First-principles data

Calculations on La₄Co₃MnO₁₂ in P1̄ with r2SCAN+U (remark: without LO-TO splitting) yield a highest-frequency Γ mode without LO–TO splitting of 627 1/cm.
Calculations on TeS2O8 in C2/m with r2SCAN+rVV10 (remark: has imaginary modes; without LO-TO splitting) yield a highest-frequency Γ mode without LO–TO splitting of 1312 1/cm.
Calculations on Mg₂MnSe₃ in Imm2 with r2SCAN+rVV10 (remark: without LO-TO splitting) yield a highest-frequency Γ mode without LO–TO splitting of 294 1/cm.
With r2SCAN, we obtain for Na₇Al(CO₃)₂(HCO₃)₂F₄ in P1̄ (remark: without LO-TO splitting) a highest-frequency Γ mode without LO–TO splitting of 2653 1/cm.
Calculations on O3-NaCoO₂ in R3̄m with r2SCAN+U (remark: without LO-TO splitting) yield a highest-frequency Γ mode without LO–TO splitting of 614 1/cm. Experimentally, NaCoO2 (R-3m) has a highest zone-centre phonon of 586 cm⁻¹ (powder, Raman scattering).
With r2SCAN, we obtain for YRh₂Si₂ in I4/mmm (remark: without LO-TO splitting) a highest-frequency Γ mode without LO–TO splitting of 443 1/cm.
With r2SCAN+rVV10, we obtain for CoV₂S₆ in C2/m (remark: without LO-TO splitting) a highest-frequency Γ mode without LO–TO splitting of 439 1/cm.
With r2SCAN, we obtain for ErNiSi₃ in Cmmm (remark: without LO-TO splitting) a highest-frequency Γ mode without LO–TO splitting of 483 1/cm.
Calculations on Nb₂C in P3̄m1 with r2SCAN (remark: without LO-TO splitting) yield a highest-frequency Γ mode without LO–TO splitting of 614 1/cm.
Calculations on rock salt NdTe with r2SCAN+rVV10 (remark: without LO-TO splitting) yield a highest-frequency Γ mode without LO–TO splitting of 152 1/cm.
Calculations on SrAs₃ in C2/m with r2SCAN+rVV10 (remark: without LO-TO splitting) yield a highest-frequency Γ mode without LO–TO splitting of 251 1/cm.
Calculations on Ba₄PaRu₃O₁₂ in Cm with r2SCAN (remark: has imaginary modes; without LO-TO splitting) yield a highest-frequency Γ mode without LO–TO splitting of 776 1/cm.
With r2SCAN+rVV10, we obtain for SrAu₂SiS₄ in I222 (remark: has imaginary modes; without LO-TO splitting) a highest-frequency Γ mode without LO–TO splitting of 506 1/cm.
Calculations on Ba₂La₂Se₅ in Cmce with r2SCAN+rVV10 (remark: without LO-TO splitting) yield a highest-frequency Γ mode without LO–TO splitting of 188 1/cm.
With r2SCAN+rVV10, we obtain for BaCa2SbAs in P4mm (remark: without LO-TO splitting) a highest-frequency Γ mode without LO–TO splitting of 273 1/cm.
With r2SCAN+rVV10, we obtain for NiMnS₄ in C2/m (remark: without LO-TO splitting) a highest-frequency Γ mode without LO–TO splitting of 377 1/cm.